First-principles data

Task: estimate the r²SCAN+rVV10 result for Sr4GeTe2 [Pnma].
Answer: formation energy per atom -1.33 eV atom⁻¹

Q: What does derived from HSE06, and from the study of a defect (r²SCAN, against HSE06's band edges, with one trapped carrier's self-interaction removed), and from the study of a defect (r²SCAN, against HSE06's band edges) give for interstitial H in ferroelectric LiNbO3 [R3c]?
A: The formation energy of H⁺ with the Fermi level at the H donor level is 1.71 eV.

Task: estimate the HSE06 result for BAsO3 [R3c].
Answer: calculated bandgap 5.62 eV

Task: estimate the RPBE result for La₂Ni₂S(011̄5) [R3̄m].
Answer: RPBE-calculated nitrogen adsorption energy ΔE_N* -1.04 eV

Q: What does r2SCAN give for Ni₂Ir₃Zn₃ [P4/mmm]?
A: The formation energy per atom is -0.17 eV atom⁻¹.

Task: estimate the HSE06 result for TlO(OH) [Pnma].
Answer: calculated direct band gap 1.45 eV

Task: estimate the r2SCAN result for KNbO3 [P2/c].
Answer: calculated bandgap 4.10 eV

Q: What does r2SCAN give for FeSb₃ skutterudite?
A: The shear elastic modulus is 51 GPa and the tensile modulus is 123 GPa.

In experiments on ZnTe0.5S0.5 (alloy), the band gap is 2.36 eV.
Q: What does HSE06 give for ordered ZnTe₀.₅S₀.₅ [R3m]?
A: The calculated direct band gap is 1.28 eV and the calculated band gap including spin-orbit coupling is 0.98 eV.

Q: What does r2SCAN give for Sr₄La₂Bi₂Mg₃NiTa₄O₂₄ [P1̄]?
A: The shear elastic modulus is 73 GPa and the tensile modulus is 185 GPa.

Task: estimate the r2SCAN result for W5Si3 [P4/nmm].
Answer: shear elastic modulus 175 GPa and tensile modulus 433 GPa

Q: What does r2SCAN give for V₆CN [P2₁/c]?
A: The V/N is 11.7 A^3/atom.

Q: What does r2SCAN give for the (101) surface of SrSmCuS3 [Pnma]?
A: The γ_surf is 0.64 J/m2.

Task: estimate the r2SCAN result for RaHfO₃(1 0 0) [Pm3̄m].
Answer: γ_surf 1.19 J/m2

Q: What does r2SCAN give for FeCr₂O₄(1 0 1) [I4₁/amd]?
A: The γ_surf is 1.49 J/m2.

Task: estimate the r²SCAN+rVV10 result for CaPbMgI₆ [P312].
Answer: bulk modulus 15 GPa

Task: estimate the the study of doping limits (r²SCAN+rVV10, against HSE06's band edges) result for In₂SiSe₄ [I222].
Answer: Fermi-level limit for hole doping, measured upward from the top of the valence band 0.49 eV, n-type doping limit below the conduction band minimum 1.03 eV and minimum of the electron and hole doping limits 0.49 eV

Task: estimate the r2SCAN result for TlCd₂O₂(BO₃) [P2/m].
Answer: V/N 12.8 A^3/atom

Q: What does r2SCAN give for the (401) surface of Al5Mo7N14 [Cmcm]?
A: The γ_surf is 2.79 J/m2.

Task: estimate the r2SCAN result for Na₂BN [Imm2].
Answer: V/N 18.2 A^3/atom

Q: What does HSE06+D3 give for BaSrCuAlO₃Te [P4/nmm]?
A: The V/N is 15.9 A^3/atom.

In experiments on AgI (P6mm), the volume is 34.45 Å³/atom (diffraction).
Task: estimate the HSE06+D3 result for AgI [I4/mmm].
Answer: V/N 29.6 A^3/atom

Task: estimate the HSE06 result for Sc17SnSe18S18 [P1].
Answer: calculated bandgap 0.83 eV

Task: estimate the r2SCAN result for the (10-1) surface of WMo2Al8 [C2/m].
Answer: γ_surf 2.07 J/m2